crystal	space group	system	method	remark	result	measured
beta-Si3N4	P63/m	-	PET-OMat-S (machine-learned potential)	-	volume 10.6 Å³/atom	volume 10.40 Å³/atom (295 K, diffraction)
orthorhombic BaSrTi2O6	Pmm2	-	DFT-PBE	-	energy relative to the Imm2 order -2.471 meV/atom	-
Sn2CO6	C222	-	r2SCAN0	-	calculated smallest direct gap 4.473 eV	-
orthorhombic CdZnSSe	Pmm2	-	DFT-PBEsol	-	volume 23.5 Å³/atom	-
rhombohedral HgIn	R-3m	biaxial ε∥ = -2.4%, (0001) plane	DFT-r2SCAN	doubtful: the k-mesh, or the interpolation on it, may be too coarse; without LO-TO splitting	highest zone-center phonon frequency 127 cm-1	-
orthorhombic ordered InP0.375As0.625	Amm2	Amm2-ordered, unlike-pair fraction 42%	DFT-r2SCAN	-	formation energy -0.38 eV/atom	-
Sn2Sb2Se5	Cm	-	DFT-PBEsol	-	volume 27.4 Å³/atom	-
L12 AuCu3	Pm-3m	-	DFT (LDA)	-	lowest optical phonon at the zone centre (negative if imaginary) 127.3 cm⁻¹	-
tetragonal NbP	I41md	biaxial ε∥ = +0.8%, (001) plane	DFT-PBE	without LO-TO splitting	highest zone-center phonon frequency 381 cm-1	unstrained NbP (non-centrosymmetric body-centred tetragonal (NbAs type), I41md): highest zone-centre phonon 389.2 cm⁻¹ (single crystal, 300 K, polarized micro-Raman)
rhombohedral PbGe2Si5	R3m	-	DFT-PBE	-	density of states within about 0.2 eV of the Fermi level 0.108 states/eV per atom	-
triclinic NaLiY2S4	P-1	P-1 configuration	WC	doubtful: it includes the strain energy of another functional's geometry	energy relative to the C2/m order 21.99 meV/atom	-
Hf4TiC5	Immm	-0.8% biaxial strain in the (100) plane	DFT-r2SCAN	-	lattice constant a 3.253 Å; lattice constant b 4.548 Å; lattice constant c 16.06 Å; density 11.49 g/cm³; mean distance to the nearest neighbour 2.263 Å; shortest distance from Hf to its first shell of neighbours 2.267 Å	-